{"compound": "tetragonal AgSrN", "space_group": "P4_2/mmc, no. 131", "system": "C substituting for N, 1 in 8", "method": "DFT-HSE06", "remark": "doubtful: the k-mesh, or the interpolation on it, may be too coarse", "net spin moment of the cell [μB]": 1, "largest spin moment on one atom [μB]": 0.338}
{"compound": "chalcopyrite CuGaSe2", "system": "(110)-oriented surface, 4.0 Å film", "method": "MS2", "ionization energy [eV]": 5.62}
{"compound": "tetragonal Sr2Pb3", "space_group": "P4/mbm, no. 127", "system": "(100)-oriented surface, 12.6 Å film", "method": "optB88-vdW", "density of states within about 0.2 eV of the Fermi level [states/eV per atom]": 0.569}
{"compound": "theta-Al2O3", "space_group": "C2/m", "system": "(100) surface, 17.0 Å film", "expt.": "bulk Al2O3 (R-3c): band gap 8.8 eV", "method": "HSE06@PBE", "calculated smallest direct gap [eV]": 6.545}
{"compound": "trigonal HfWN2", "space_group": "P3, no. 143", "system": "neutral antisite W on the Hf sublattice (6-fold site), 36-atom cell", "method": "DFT-PBE", "mean outward shift of the defect site's first shell of neighbours [Å]": -0.064, "largest shift of a host atom [Å]": 0.067}
{"compound": "ScMnAu4", "space_group": "C2/m", "method": "MACE-MPA-0 (machine-learned potential)", "remark": "without LO-TO splitting", "highest zone-center phonon [cm⁻¹]": 219}
{"compound": "monoclinic Hf5ZrC6", "space_group": "C2/m, no. 12", "system": "neutral missing C atom (next to 4 Hf and 2 Zr), 24-atom cell", "method": "LAK", "density of states within about 0.4 eV of the Fermi level [states/eV per atom]": 0.175}
{"compound": "orthorhombic BaSi", "space_group": "Cmcm, no. 63", "system": "(100)-oriented surface, 7.4 Å film", "method": "DFT-r2SCAN", "surface energy [J/m²]": 0.92}
{"compound": "Na2H", "space_group": "P-3m1", "system": "neutral H vacancy, 27-atom cell, H-rich", "method": "PBEsol+D3(BJ)", "remark": "doubtful: it includes the strain energy of another functional's geometry", "formation energy [eV]": 0.45}
{"compound": "trigonal HfSeTe", "space_group": "P3m1, no. 156", "system": "two-dimensional crystal, 5 layers", "method": "DFT (LDA)", "density of states within about 0.2 eV of the Fermi level [states/eV per atom]": 0.235}
{"compound": "Sn3GeO8", "space_group": "Pmmm", "system": "neutral Sn vacancy (site 3 of 3), 24-atom cell", "method": "DFT-PBE", "net spin moment of the cell [μB]": 3.974, "largest spin moment on one atom [μB]": 0.313}
{"compound": "monoclinic ordered Mg0.5Zn0.5Br2", "space_group": "P2/m, no. 10", "system": "two-dimensional crystal, 1 layer", "method": "PBE+D4", "remark": "doubtful: it includes the strain energy of another functional's geometry", "formation energy [eV per atom]": -1.36}
{"compound": "HfSSe", "space_group": "C2/m", "method": "r2SCAN+D3(BJ)", "calculated smallest direct gap [eV]": 1.134}
{"compound": "monoclinic MoCrSi2", "space_group": "P2_1, no. 4", "system": "(001)-oriented surface, 9.4 Å film", "method": "DFT (LDA)", "density of states within about 0.2 eV of the Fermi level [states/eV per atom]": 0.742}
{"compound": "triclinic ordered Sn0.1Ge0.1Si0.8", "space_group": "P1, no. 1", "method": "DFT-r2SCAN", "remark": "doubtful: it includes the strain energy of another functional's geometry", "formation energy [eV per atom]": 0.05}
{"compound": "tetragonal ordered Sn0.5Si0.5O2", "space_group": "P-42_1m, no. 113", "system": "(100)-oriented surface, 4.5 Å film", "method": "HSE06@PBE", "ionization energy [eV]": 9.30}